Calculations on cubic sodium tetrathiotantalate [P-43n, #218] with DFT-HSE06 yield a calculated energy band gap of 3.46 eV.
With DFT-HSE06, we obtain for monoclinic Cu2MnTe2 [C2/m, #12] a calculated energy band gap of 0.97 eV.
In the lab, BiCuW2O8 (P-1) shows a smallest direct gap of 1.95 eV (triclinic, powder, UV-vis absorption). With DFT-HSE06, we obtain for triclinic BiCuW2O8 [P-1, #2] a calculated energy band gap of 2.56 eV.
With r2SCAN+U, we obtain for orthorhombic Fe3O2F4 [Amm2, #38] a calculated energy band gap of 0.82 eV.
Calculations on trigonal GeBr [P-3m1, #164] (start: r²SCAN) with GW (G0W0 from r2SCAN) yield a calculated energy band gap of 1.07 eV.
With DFT-PBE, we obtain for rhombohedral barium hexafluorogermanate [R-3m, #166] a calculated energy band gap of 5.65 eV.
With DFT-HSE06, we obtain for hexagonal BaAgSb [P63/mmc, #194] a calculated energy band gap of 0.53 eV.
With DFT-r2SCAN, we obtain for KLi2P2 [I4/mmm] a calculated energy band gap of 0.00 eV.